## V3Al3N8 [P-6], +1.6% uniaxial deformation along [1-100], cell otherwise fixed
GGA-PBE results
remark: doubtful
average DOS within approximately ±0.4 eV of the Fermi level: 0.165 states/eV per atom

## Al3GaIn2Sb6 [Cm]
MACE-MPA-0 (machine-learned potential) results
mean atomic volume: 31.8 Å³ per atom

## ScLaO3 [P3m1]
GGA-PBE results
hole eff. mass (directional harmonic avg.): 1.905 m_0

## Co3Te4 [Fd-3m], biaxially strained by +3% in the (001) plane, cell otherwise fixed
GGA-PBE results
calculated bandgap: 0.00 eV

## ordered W0.5Mo0.5S1.5Te0.5 [P3m1]
DFT-LDA results
calculated lowest direct bandgap: 1.245 eV

## ZnMg2O3 [I4/mmm], -0.8% uniaxial deformation along [100]
GGA-PBEsol results
lowest zone-centre optic mode frequency (negative when imaginary): 160.1 cm⁻¹

## ordered WS0.5Se1.5 [P3m1]
optB88-vdW results
calculated bandgap: 0.93 eV

## RhNb [P4/mmm]
revPBE results
average DOS within approximately ±0.2 eV of the Fermi level: 0.861 states/eV per atom
average electron speed at the Fermi level: 5.838 10⁵ m/s

## Nb2PbSrO6 [P4/mmm], (001)-plane biaxial strain: +1%
GGA-PBE results
ε_⊥ (normal to the (001) plane): -0.686 %

## Ni3Pd [Cmmm], (100)-plane biaxial strain: -3.6%
GGA-PBEsol results
mean atomic volume: 11.2 Å³ per atom

## AuTlAsCl [P3m1]
rev-vdW-DF2 results
mean atomic volume: 31.3 Å³ per atom

## ordered Hf0.5Zr0.5O2 [Pc]
HSE06@PBE results
calculated bandgap: 5.69 eV

## Pb2SSe [R-3m], at 0.5 GPa
HSE06@PBE results
calculated bandgap: 0.55 eV
lab value: PbS0.5Se0.5 (alloy, Fm-3m) at ambient pressure: band gap 0.33 eV (300 K)

## GaIn2P3 [I-4m2], constrained to the In2GaAs3 lattice
PW91 results
calculated bandgap: 0.16 eV

## Mo3CB2 [Amm2]
r2SCAN meta-GGA results
average DOS within approximately ±0.4 eV of the Fermi level: 0.443 states/eV per atom

## GaTlSeTe [P-6m2], -1.5% uniaxial deformation along [1-100]
HSE06 hybrid DFT results
remark: doubtful: the step to a band edge, which was taken from another method's bands, may not hold here
calculated bandgap: 0.00 eV

## HfSi [Cmmm]
MACE-MPA-0 (machine-learned potential) results
mean atomic volume: 17.9 Å³ per atom
lab value: HfSi (Pnma): volume 16.97 Å³/atom (diffraction)

## Zn2HgSTe2 [P3m1]
r2SCAN0 results
calculated lowest direct bandgap: 1.438 eV

## ZrP2S6 [Fdd2]
revPBE results
enthalpy of formation: -0.75 eV atom⁻¹

## CuCsI3 [P63/mmc], constrained to the CsMnI3 lattice
r2SCAN+rVV10 results
calculated bandgap: 0.00 eV

## In3Ag4Au [P-6m2]
PET-OMat-S (machine-learned potential) results
enthalpy of formation: 0.03 eV atom⁻¹

## Al2GeSiO7 [Cm]
MACE-MPA-0 (machine-learned potential) results
remark: without LO-TO splitting
ω_max(Γ): 1081 cm⁻¹

## ordered CdS0.5Se0.375Te0.125 [Pm], +2% uniaxial deformation along [001]
MACE-MPA-0+D3(BJ) (machine-learned potential) results
strain energy: 1.637 meV/atom
uniaxial stress (+ tensile, − compressive): 0.956 GPa

## Ti2Rh5Ni2Al5 [P4mm]
SevenNet-l3i5 (machine-learned potential) results
remark: without LO-TO splitting
ω_max(Γ): 365 cm⁻¹